DFT results

Sn$_2$ZrPtS$_4$Se$_4$, neutral tin on the selenium site (next to 1 Pt and 2 Sn) in a sheet, 36-atom cell, from the pure elements; r2SCAN+rVV10 (remark: doubtful: it includes the strain energy of another functional's geometry); formation energy: 1.4 eV
MgZn$_3$O$_4$ [No. 156], (11-20) surface plane, 8.0 Å film; DFT-LDA; calculated smallest direct gap: 1.685 eV; vs observed: MgZn3O4 (alloy, P63mc): band gap 3.83 eV (film, optical absorption)
SrTaNb$_2$C$_6$ [No. 8]; GGA-PBEsol (remark: doubtful: it includes the strain energy of another functional's geometry); energy of mixing from SrNb3C6 and SrTa3C6 in the R3m structure: -1.054 meV/atom
HfZr7N8 [C2/m]; r2SCAN meta-GGA; lattice constant a: 11.22 Å; lattice constant b: 6.482 Å; lattice constant c: 5.601 Å